How well do first-principles methods describe C4H6O6 (P-1)?

Volume: calculated: r2SCAN+rVV10 8.02 Å³/atom | experiment: 8.67 Å³/atom (293 K, diffraction)